First-principles data

With DFT-PBEsol, we obtain for Ag6TeO6 (space group R-3) (remark: doubtful: the gap is so narrow that the bands may be crossed or inverted) a calculated smallest direct gap of 0.716 eV.
Calculations on 2H-tungsten(IV) sulfide with vdW-DF3-opt2 yield a calculated smallest direct gap of 1.802 eV. In experiments on it, the smallest direct gap is 1.97 eV (roughly, as the A exciton's energy, at an unstated temperature, by spectroscopic ellipsometry, on exfoliated multilayer flakes).
Calculations on PbRhTiLi (space group F-43m, cubic) with DSH yield a calculated smallest direct gap of 1.804 eV.
Calculations on Au2Al2Se3Te (space group C2) (at 2 GPa) with DD-r²SCANH yield a calculated smallest direct gap of 2.296 eV.
With DFT-HSE06, we obtain for HgN6 (space group C2, monoclinic) (at the lattice parameters of ZnN6) (remark: doubtful: two programs disagree under PBEsol) a calculated smallest direct gap of 3.331 eV.
Calculations on CaIn2TiO6 (space group R3) with DFT-HSE06 yield a calculated smallest direct gap of 4.373 eV.
Calculations on RhAsTe (space group Pca21, orthorhombic) with DFT-PBEsol yield a calculated smallest direct gap of 0.859 eV.
Calculations on Al7P3As2Sb2 (space group R3m, rhombohedral) with GW (G0W0@r²SCAN) yield a calculated smallest direct gap of 1.595 eV.
With DFT (LDA), we obtain for ZnSiN2 (zinc silicon nitride) (space group P3m1, trigonal) (-0.75% axial strain in the [11-20] direction) a calculated smallest direct gap of 0.944 eV.
With DFT-HSE06, we obtain for Li3TaSe3S (space group Cm) a calculated smallest direct gap of 3.331 eV.
With PBEsol+D3(BJ), we obtain for InSbS4 (space group I-4, tetragonal) a calculated smallest direct gap of 1.785 eV.
With DD-r²SCANH, we obtain for Cd4SnTe5 (space group Imm2) a calculated smallest direct gap of 2.041 eV.